Calculated properties

According to HSE06 hybrid DFT, Au2As [Fm-3m] (remark: without LO-TO splitting) has a highest optical phonon frequency at Γ of 105 1/cm.
According to PET-MAD-S 1.6 (machine-learned potential), Be$_2$HgS$_2$Te [P3m1, trigonal] (remark: without LO-TO splitting) has a highest optical phonon frequency at Γ of 655 1/cm.
At the PET-OMAD-S (machine-learned potential) level, Cd5SSeTe3 [R3m] (+1.6% uniaxial strain along [0001]) (remark: without LO-TO splitting) shows a highest optical phonon frequency at Γ of 262 1/cm.
According to r2SCAN meta-GGA, ordered Ga$_{1.5}$Al$_{0.5}$AsBi [Pmm2, orthorhombic] (remark: without LO-TO splitting) has a highest optical phonon frequency at Γ of 332 1/cm.
According to HSE06 hybrid DFT, Zn$_2$BC$_2$ [I4/mmm, tetragonal] (remark: without LO-TO splitting) has a highest optical phonon frequency at Γ of 1532 1/cm.
At the r2SCAN meta-GGA level, w-BN [P63mc] (+1.5% shear strain between [11-20] and [1-100]) (remark: without LO-TO splitting) shows a highest optical phonon frequency at Γ of 1146 1/cm. When unstrained BN (hexagonal, AA' stacking, P63/mmc) is measured, the highest zone-centre phonon is 1367 cm⁻¹ (infrared spectroscopy).
According to DFT (PBEsol), ordered Hf$_{1.5}$Ti$_{0.5}$CN [P4/mmm, tetragonal] (remark: without LO-TO splitting) has a highest optical phonon frequency at Γ of 690 1/cm.
At the PET-MAD-S 1.6 (machine-learned potential) level, MgSe [P21/m] (at 1.5 GPa) (remark: without LO-TO splitting) shows a highest optical phonon frequency at Γ of 371 1/cm.
According to r2SCAN meta-GGA, ordered GaAs$_{0.2}$Sb$_{0.8}$ [R3m, rhombohedral] (remark: without LO-TO splitting) has a highest optical phonon frequency at Γ of 251 1/cm.
According to r2SCAN meta-GGA, ordered Cs$_{0.5}$K$_{0.5}$AgO$_2$ [C2, monoclinic] (biaxially strained by -3% in the (001) plane) (remark: without LO-TO splitting) has a highest optical phonon frequency at Γ of 596 1/cm.
At the N12 level, TaSi$_2$C$_3$ [P3m1, trigonal] (remark: without LO-TO splitting) shows a highest optical phonon frequency at Γ of 801 1/cm.
At the PET-OMat-S (machine-learned potential) level, Na$_2$GeN$_2$ [I4/mmm, tetragonal] (remark: without LO-TO splitting) shows a highest optical phonon frequency at Γ of 935 1/cm.
According to MACE-MPA-0 (machine-learned potential), Sc$_2$AsS [R-3m, rhombohedral] (remark: without LO-TO splitting) has a highest optical phonon frequency at Γ of 255 1/cm.
According to GFN1-xTB (tight binding), Ga$_6$P$_5$Sb [P3m1, trigonal] (remark: without LO-TO splitting) has a highest optical phonon frequency at Γ of 348 1/cm.
At the DFT (PBEsol) level, SrThCl6 [R-3] (+0.75% shear strain between [11-20] and [0001]) (remark: without LO-TO splitting) shows a highest optical phonon frequency at Γ of 302 1/cm.
At the PET-OMat-S (machine-learned potential) level, ZnRu$_3$ [I4/mmm, tetragonal] (remark: without LO-TO splitting) shows a highest optical phonon frequency at Γ of 225 1/cm.
According to r2SCAN meta-GGA, WRbCs$_2$F$_6$ [Fm-3m, cubic] (remark: without LO-TO splitting) has a highest optical phonon frequency at Γ of 537 1/cm.
According to CHGNet 0.3.0 (machine-learned potential), SnMgPb$_2$Te$_4$ [R3m, rhombohedral] (biaxially strained by +2% in the (11-20) plane) (remark: without LO-TO splitting) has a highest optical phonon frequency at Γ of 155 1/cm.
According to DFT (PBEsol), cubic Hf$_3$N$_4$ (remark: without LO-TO splitting) has a highest optical phonon frequency at Γ of 679 1/cm.
According to PET-OMAD-S (machine-learned potential), Cu3SbTe4 [I-42m] (remark: without LO-TO splitting) has a highest optical phonon frequency at Γ of 187 1/cm.
At the vdW-DF3-opt1 level, AlPGeS [P3m1, trigonal] (remark: without LO-TO splitting) shows a highest optical phonon frequency at Γ of 439 1/cm.
According to DFT (PBEsol), In2Te3 [I41md] (remark: without LO-TO splitting) has a highest optical phonon frequency at Γ of 201 1/cm.
At the r2SCAN+D4 level, Ba4As2HBr [R-3m] (+1.5% biaxial strain in the (0001) plane) (remark: without LO-TO splitting) shows a highest optical phonon frequency at Γ of 653 1/cm.
According to SevenNet-l3i5 (machine-learned potential), Al$_9$Y$_2$Sr [R-3m, rhombohedral] (remark: without LO-TO splitting) has a highest optical phonon frequency at Γ of 326 1/cm.
At the r2SCAN meta-GGA level, Nb$_2$Au$_4$TlKS$_8$ [Pm, monoclinic] (remark: without LO-TO splitting) shows a highest optical phonon frequency at Γ of 423 1/cm.
At the DFT (PBEsol) level, ordered In$_{0.75}$Ga$_{0.25}$P$_{0.75}$As$_{0.25}$ [Pm, monoclinic] (biaxially strained by -2.25% in the (001) plane) (remark: without LO-TO splitting) shows a highest optical phonon frequency at Γ of 354 1/cm.
According to MACE-MPA-0 (machine-learned potential), ordered Hf$_{1.5}$Ti$_{0.5}$Pd [P4mm, tetragonal] ((001) in-plane biaxial strain of -2.4%, no out-of-plane cell relaxation) (remark: without LO-TO splitting) has a highest optical phonon frequency at Γ of 254 1/cm.
At the DFT (PBEsol) level, CuBOSe [Cc] (remark: without LO-TO splitting) shows a highest optical phonon frequency at Γ of 1142 1/cm.
At the HSE06 hybrid DFT level, LuAl [Pm-3m] (remark: without LO-TO splitting) shows a highest optical phonon frequency at Γ of 233 1/cm.
At the EAM (force field) level, TaMo5 [Cmmm] (at 15 GPa) (remark: without LO-TO splitting) shows a highest optical phonon frequency at Γ of 295 1/cm.
At the PET-OMAD-S (machine-learned potential) level, Re$_2$NbZr [P4/mmm, tetragonal] (+3.38% [100]/[001] shear strain) (remark: without LO-TO splitting) shows a highest optical phonon frequency at Γ of 265 1/cm.
At the DFT (PBEsol) level, ordered Hf$_{0.5}$Ti$_{0.5}$SiO$_4$ [C222, orthorhombic] (-1.5% [010] uniaxial strain) (remark: without LO-TO splitting) shows a highest optical phonon frequency at Γ of 891 1/cm.